Calculated properties

Crystal	Space group	Case	Method	Result	experiment
B2AsP	P-4m2	-	TASK	calculated Eg (direct) 1.582 eV	-
LiGaC	F-43m	on the lattice of LiAlC	DFT-r2SCAN	calculated Eg (direct) 2.418 eV	-
AgHg₂InS₄	I-42m	+3% uniaxial strain along [001]	r2SCAN+SOC	calculated Eg (direct) 0.238 eV	-
K₂Li₂TiSe₄	C222	-	r2SCAN+D3(BJ)-ATM	calculated Eg (direct) 2.008 eV	-
ordered Ge₀.₂₅Si₀.₇₅	P-4m2	+0.75% biaxial strain in the (001) plane	sX-LDA	calculated Eg (direct) 0.792 eV	-
SnSi₅C₆	P31m	-	DFT-HSE06	calculated Eg (direct) 3.321 eV; hole conductivity effective mass (directional harmonic mean) 0.621 m_0	-
ordered Sc₁.₅In₀.₅YN₃	P3m1	-	evGW0@PBEsol	calculated Eg (direct) 1.886 eV	-
ordered In₀.₂Al₀.₈Sb₀.₂As₀.₈	Imm2	+1.5% biaxial strain in the (001) plane, other dimensions held	sX-LDA	calculated Eg (direct) 1.127 eV	-
Ag₂TlInI₄	P2/m	-	DFT-HSE06	calculated Eg (direct) 2.475 eV	-
ordered CuIn₀.₅Al₀.₅Se₂	I-4	-0.75% biaxial strain in the (001) plane	DD-PBE0	calculated Eg (direct) 1.200 eV	-
Rb₄Br₂IClF₄	Amm2	-	DD-PBE0	calculated Eg (direct) 5.369 eV	-
AlN	R3m	+1.6% uniaxial strain along [0001]	DSH	calculated Eg (direct) 6.448 eV	AlN (F-43m): smallest direct gap = 5.93 eV (film, spectroscopic ellipsometry)
In₅GaSb₆	P31m	-	r2SCANh	calculated Eg (direct) 0.370 eV	-
ordered AlP₀.₈₇₅As₀.₁₂₅	F-43m	-	DFT-HSE06	calculated Eg (direct) 2.124 eV	-
AlVO4	F-43m	-	DFT-HSE06	calculated Eg (direct) 5.275 eV	-
ordered Mg₀.₂₅Cd₀.₇₅Te	P-4m2	on the lattice of MgZn3Te4	DFT-r2SCAN	calculated Eg (direct) 2.079 eV	-
alpha-Si₃N₄	-	+3% biaxial strain in the (11-20) plane	DFT-PBEsol	calculated Eg (direct) 4.513 eV	unstrained Si3N4 (P31c): optical gap = 5.6 eV (powder, diffuse reflectance edge)
SO₂	P1	at 1 GPa	WC	calculated Eg (direct) 3.161 eV	-
ordered Cd₀.₆Hg₀.₄S₀.₈Te₀.₂	Imm2	at 2 GPa	DFT-HSE06	calculated Eg (direct) 0.789 eV	-
Al₂SnO₅	Cmcm	-	DFT-HSE06	calculated Eg (direct) 5.232 eV	-
GeSi₂	Imma	+1% uniaxial strain along [010]	TASK	calculated Eg (direct) 1.531 eV	-
BaSrSb2O4Cl2	Amm2	-	r2SCAN+rVV10	calculated Eg (direct) 3.483 eV	-
AgIn2PS2	I-4m2	on the lattice of AgIn2AsS2	evGW0@r2SCAN	calculated Eg (direct) 0.951 eV	-
Na2TlPO4	I-42m	-	DFT-r2SCAN	calculated Eg (direct) 4.015 eV	-
TlCdFCl₂	P2₁/m	-	DD-PBE0	calculated Eg (direct) 5.651 eV	-
Ga2AlBP4	P3m1	+3% biaxial strain in the (10-10) plane	DFT-HSE06	calculated Eg (direct) 1.233 eV; strain energy Es 22.07 meV per atom; avg. in-plane stress (+ = tension) 6.204 GPa	-
ZnCd₂Hg₃Te₆	P3m1	-	HISS	calculated Eg (direct) 0.878 eV	-
Ca₂NH	R-3m	-	vdW-DF3-opt1	calculated Eg (direct) 1.999 eV	-
IO₂F	Cc	+3% biaxial strain in the (010) plane, other dimensions held	TASK	calculated Eg (direct) 3.188 eV	-
ZnS	P3m1	+1.8% shear strain between [0001] and [1-100]	LC-ωPBE	calculated Eg (direct) 8.369 eV	unstrained ZnS (β, F-43m): band gap = 3.54 eV (300 K)
CaHgBr2	R-3m	-	DFT-r2SCAN	calculated Eg (direct) 3.842 eV	-
InO	I4/mmm	-	DFT-r2SCAN	calculated Eg (direct) 1.055 eV	-